First-principles data

Within EAM (force field), monoclinic WMo4 in C2/m is found to have a cell volume per atom of 15.7 Å³ per atom.
tetragonal BaCaHf2O6 in P4/mmm was studied in SevenNet-0 (machine-learned potential), where its cell volume per atom equals 14.3 Å³ per atom.
Within MACE-MPA-0+D3(BJ) (machine-learned potential), hexagonal LaYO3 in P-6m2 ((0001) biaxial strain, ε = -0.8%) is found to have a cell volume per atom of 20.4 Å³ per atom.
rhombohedral HfCoSi in R-3m was studied in GGA-PBEsol, where its cell volume per atom equals 15.8 Å³ per atom.
trigonal SnPt4S7Se3 in P3m1 (pressure: 1.5 GPa) was studied in rev-vdW-DF2, where its cell volume per atom equals 19.1 Å³ per atom.
Within r2SCAN+rVV10, TiMo2Se2Te4 in P-6m2 is found to have a cell volume per atom of 25.4 Å³ per atom.
tetragonal Mg5CoNi2O8 in P4/mmm was studied in GGA-PBEsol (remark: not the ground state), where its cell volume per atom equals 9.1 Å³ per atom.
monoclinic Cu2CdGeS4 in C2 was studied in HSE, where its cell volume per atom equals 20.2 Å³ per atom. Measurements on Cu2CdGeS4 (Pmn21) find a volume of 19.85 Å³/atom (diffraction).
Within CHGNet 0.3.0 (machine-learned potential), triclinic Hf12Te3S in P1 ((001) biaxial strain, ε = +3.6%) is found to have a cell volume per atom of 22.0 Å³ per atom.
tetragonal In4GaP4As in I-4m2 was studied in MACE-MPA-0 (machine-learned potential), where its cell volume per atom equals 26.0 Å³ per atom.
orthorhombic WTiMo2Te8 in Imm2 (uniaxial strain ε = +2.4% along [010]) was studied in rev-vdW-DF2, where its cell volume per atom equals 26.1 Å³ per atom.
Within HSE03, Pd5Au in P4/mmm is found to have a cell volume per atom of 15.4 Å³ per atom.
trigonal Mn2Ga2S5 in P-3m1 (spin-unpolarized) was studied in r2SCAN+rVV10, where its cell volume per atom equals 17.3 Å³ per atom.
monoclinic CaGe4O9 in C2 ((010) biaxial strain, ε = +1%) was studied in r²SCAN, where its cell volume per atom equals 12.3 Å³ per atom.
Within PET-OMAD-S (machine-learned potential), rhombohedral AlAgF6 in R-3 is found to have a cell volume per atom of 12.1 Å³ per atom.
Within r²SCAN, trigonal Ag3In2 in P-3m1 is found to have a cell volume per atom of 21.1 Å³ per atom.